First-principles data

With r²SCAN, we obtain for BaLaTe<sub>2</sub> [No. 166] ((0001)-plane biaxial strain: +1%) a mean atomic volume of 38.7 Å³/atom.
With LDA, we obtain for TiPtSi [No. 216] a mean atomic volume of 16.3 Å³/atom.
Calculations on Ti<sub>3</sub>Ir<sub>2</sub>Ge<sub>3</sub> [No. 189] with r²SCAN yield a mean atomic volume of 15.8 Å³/atom.
Experiment gives unstrained NbN (P-6m2) a volume of 10.44 Å³/atom (diffraction). Calculations on WC-type NbN [No. 187] ((10-10)-plane biaxial strain: -1%) with PBEsol yield a mean atomic volume of 10.5 Å³/atom.